Calculated properties

Task: estimate the r2SCAN+D3(BJ) result for Ta5Bi [Cmmm, no. 65] (on the lattice of Zr5Bi).
Answer: calculated band gap 0.0 eV

Task: estimate the DFT (LDA) result for Ge2Ga2Te5 [P-3m1, no. 164] (-0.5% biaxial strain in the (0001) plane).
Answer: calculated band gap 0.0 eV

Q: What does DFT-r2SCAN give for MgPb4SSe4 [I4/m, no. 87] (+1% biaxial strain in the (001) plane, other dimensions held)?
A: The hole mass (harmonic mean over directions) is 0.232 m_e.

Task: estimate the DFT-r2SCAN result for PbHgZn2Te2Se2 [P1] (remark: doubtful).
Answer: hole mass (harmonic mean over directions) 0.681 m_e

Q: What does HISS give for Ti6IrBi [Pm-3, no. 200]?
A: The bulk modulus is 161 GPa.

Q: What does SevenNet-0 (machine-learned potential) give for KCaSn2O6 [Cmmm]?
A: The lowest optical phonon at the zone centre (negative if imaginary) is -106.7 cm⁻¹.

Task: estimate the DFT-HSE06 result for MnNi5Ga6 [Immm, no. 71] (+2% biaxial strain in the (001) plane, other dimensions held) (remark: not the ground state; doubtful: it relaxed to a cell whose proportions differ from the given one's by over 8%).
Answer: calculated band gap 0.0 eV

Q: What does DFT-HSE06 give for Al2SiO5 [Pnnm, no. 58] (+5.4% shear strain between [100] and [001])?
A: The calculated band gap is 6.8 eV.
As measured, unstrained Al2SiO5 (andalusite, Pnnm) has a band gap of 9.2 eV (300 K, normal-incidence specular reflectance).

Task: estimate the DFT-r2SCAN result for YBa2Ag3O6 [P4/mmm, no. 123].
Answer: volume 17 Å³/atom

Task: estimate the SOGGA result for CoAu2CuGe2 [Immm, no. 71] (remark: doubtful: it includes the strain energy of another functional's geometry).
Answer: formation energy 0.0 eV/atom

Task: estimate the DFT-r2SCAN result for η-AuSn4 [Ccce, no. 68].
Answer: volume 26 Å³/atom
When AuSn4 (Aea2) is measured, the volume is 24.84 Å³/atom (diffraction).

Task: estimate the DFT-PBEsol result for TiPd2In [P4/mmm].
Answer: formation energy -0.6 eV/atom

Task: estimate the DFT-HSE06 result for LaYO3 [P2/c].
Answer: calculated band gap 5.4 eV

Q: What does PBEsol+DMFT give for CrAu5 [Pm, no. 6]?
A: The largest lasting moment of a d shell in the paramagnet is 4.426 μB and the largest instantaneous moment of a d shell is 4.497 μB.

Task: estimate the DFT-HSE06 result for AuIn2 [Fm-3m] (+3% biaxial strain in the (110) plane, other dimensions held).
Answer: density of states within about 0.2 eV of the Fermi level 0.321 states/eV per atom, mean Fermi velocity 13.45 10⁵ m/s and mean in-plane stress, positive in tension 2.830 GPa

Task: estimate the r2SCAN+D3(BJ) result for NbTiMoS6 [P3m1, no. 156] (+2% biaxial strain in the (0001) plane).
Answer: volume 19 Å³/atom

Task: estimate the SevenNet-l3i5+D3(BJ) (machine-learned potential) result for CeOI2 [R3m].
Answer: bulk modulus 37 GPa

Task: estimate the DFT-r2SCAN result for MgHF [I41md].
Answer: formation energy -2.1 eV/atom

Q: What does DFT-r2SCAN give for Heusler MnNi2Sb [Fm-3m]?
A: The elastic constant C12 is 145.4 GPa, the elastic constant C44 is 78.50 GPa, the largest spin moment on one atom is 3.901 μB and the Poisson's ratio (Hill average) is 0.405.

Task: estimate the WC result for VIrSi [P-62m, no. 189] (remark: doubtful: it includes the strain energy of another functional's geometry).
Answer: formation energy -0.6 eV/atom

Q: What does PET-OMat-S (machine-learned potential) give for Hf3Zr3FeSb2 [P-62m]?
A: The elastic constant C44 is 72.10 GPa, the Poisson's ratio (Hill average) is 0.283, the longitudinal speed of sound in a polycrystal is 4.402 km/s, the transverse speed of sound in a polycrystal is 2.423 km/s and the elastic Debye temperature is 291.2 K.

Task: estimate the BLYP result for TiTaFeNi [F-43m, no. 216].
Answer: calculated band gap 0.0 eV

Q: What does DFT-PBEsol give for Cs4Au2PSb [Amm2]?
A: The hole mass (harmonic mean over directions) is 0.860 m_e, the shear modulus (Hill average) is 5.40 GPa, the Young's modulus (Hill average) is 14.64 GPa, the Poisson's ratio (Hill average) is 0.356 and the longitudinal speed of sound in a polycrystal is 2.003 km/s.

Q: What does SOGGA give for Hf5Mn4Cu [P4/mmm, no. 123]?
A: The calculated band gap is 0.0 eV.